## Co6La2Mn in I41/amd, no. 141
PBE results
largest atomic moment: 3.81 μB
magnetisation: 0.91 T
size of the spin polarisation at Fermi level: 81 %
lead of parallel spins over the best other order: 35 meV per magnetic atom

## C2N5Ti4V3 in I4/mmm, no. 139
r2SCAN results
energy of formation: -1.42 eV/atom

## AlCdCl5 in I-4, no. 82
HSEsol results
volume: 24.6 Å³/atom

## Ba2SeF2 in P-3m1
r2SCANh results
net moment: 0.00 μB/atom

## AsBe3GaTe3 in R3m, no. 160
HSE06 results
theoretical band gap: 2.03 eV

## GdCu6O8I in Fm-3m
r2SCAN results
energy of formation: -1.19 eV/atom

## Li2N2Th in P-3m1, no. 164
r2SCAN results
volume: 13.0 Å³/atom
measured: Li2N2Th (P-3): volume 13.11 Å³/atom (diffraction)

## O12Pb2Th5 in C2/m, no. 12
PBEsol results
volume: 16.0 Å³/atom

## BaLu2ZnO5 in Immm
HSE06 results
theoretical least direct gap: 4.50 eV
density: 8.68 g/cm³
energy above competing phases: 67 meV/atom

## calciborite (CaB2O4) in Pccn
r2SCAN results
energy of formation: -2.94 eV/atom
measured: CaB2O4 (orthorhombic, Pbcn): formation enthalpy -2031 kJ/mol

## SbCH3Cl2 in P21/m, no. 11
r2SCAN+D4 results
density: 2.73 g/cm³

## rubidium niobate in P4/mbm, no. 127
r2SCAN+rVV10 results
net moment: 0.00 μB/atom

## ClNO6 in C2/c, no. 15
r2SCAN+D4 results
density: 2.34 g/cm³
energy above competing phases: 125 meV/atom
measured: density 2.22 g/cm³ (solid)

## galaxite (manganese aluminate)
r2SCAN+U results
theoretical band gap: 3.69 eV

## rhenium sulfide selenide in F-43m, no. 216
r2SCAN results
electronic permittivity by r2SCAN: 13.47

## Co2O5P in Imma, no. 74
r2SCAN+U results
density: 4.32 g/cm³
energy above competing phases: 41 meV/atom